Computed values

compound; space group; system; functional; remark; result; measured
M-type LuTaO4; C2/c; Ni substituting for Ta, 1 in 4; r2SCAN+rVV10; -; substitution energy E_sub 10.8 eV; -
stannite-type SnZnAg2S4; -; vanadium replacing tin, 1 in 4; HSE06; -; "lattice parameter a 5.491 Å; length of lattice vector c 12.10 Å; average distance from the impurity site to the 4 nearest atoms 2.233 Å; change in average atomic volume -1.881 %"; -
Ga6CrTi; P4/mmm; -; PBEsol; -; "lattice parameter a 3.744 Å; length of lattice vector c 8.450 Å; crystal density 7.265 g/cc; mean nearest-neighbour distance 2.647 Å; Ga–neighbour distance averaged over the 12 closest atoms 2.764 Å"; -
Mo5TiTa2; Fmmm; -; PET-OMat-S (machine-learned potential); -; average volume per atom 16 Å³ per atom; -
CuRbO; I4/mmm; cadmium replacing copper, 1 in 12; LDA; doubtful; "net spin magnetic moment per cell 0.000 μ_B; largest atomic spin magnetic moment 0.000 μ_B"; -
Co3Ag2Al3; C2; neutral Al-on-Ag antisite (next to 2 Ag, 6 Al and 4 Co), 32-atom cell; HSE06; -; "density of electronic states g(E) within roughly 0.4 eV on either side of the Fermi level 0.221 states/eV per atom; spin polarization near the Fermi level -3.49 %; net spin magnetic moment per cell 19.82 μ_B; largest atomic spin magnetic moment 1.840 μ_B"; -
Sn2Ge5Se2Te5; Cm; neutral tellurium vacancy (site 1 of 5), 42-atom cell; TASK; -; "calculated width of the largest electronic gap close to EF 0.912 eV; calculated energy gap between occupied and unoccupied states 0.912 eV"; -
ZrVGe; I4/mmm; (001) surface, 7.2 Å film; vdW-DF-C09; -; calculated band gap Eg 0.0 eV; -
LaPtSn2; P21/m; K substituting for La (15-fold site), 1 in 8; r²SCAN; -; "lattice parameter a 4.697 Å; unit-cell parameter b 9.575 Å; length of lattice vector c 9.146 Å; average distance from the impurity site to the 15 nearest atoms 3.408 Å; change in average atomic volume -0.058 %"; -
TaGe2; P6_222; -; r²SCAN; -; average volume per atom 16 Å³ per atom; volume 15.79 Å³/atom (diffraction)
WTa2TiN4; P3m1; -; HSE06; -; calculated band gap Eg 0.0 eV; -
Zr3Hf2Sb3; P6_3/mcm; -; r²SCAN; -; density of electronic states g(E) within roughly 0.4 eV on either side of the Fermi level 0.790 states/eV per atom; -
MoTiSi(001) surface; Pnma; 16.1 Å film; r²SCAN; -; γ_surf 2.6 J m-2; -
Zn7S6Te; Cm; neutral sulfur vacancy (site 5 of 6), 42-atom cell; HSE06; -; "mean radial displacement of the defect's first coordination shell (positive outward) -0.080 Å; maximum host-atom displacement 0.636 Å"; -
Ti2PdSiGe; Pmc21; -; optB88-vdW; -; density of electronic states g(E) within roughly 0.4 eV on either side of the Fermi level 0.660 states/eV per atom; -
BiSnIn(110) surface; F-43m; 5.2 Å film; PBEsol; -; γ_surf 0.3 J m-2; -